LiMn3(HSeO3)6(SeO3)2 (R-3): calculated and measured properties

Volume: calculated: r2SCAN+U 12.75 Å³/atom | expt.: 12.62 Å³/atom (293 K, diffraction)